crystal; symmetry; measured; method; result
hexagonal Yb₂O₃; -; -; r²SCAN+D4; net magnetization 0.0 μB per atom
rock-salt InN; Fm3̄m; bulk modulus = 170 GPa; DFT-r2SCAN; incompressibility 186 GPa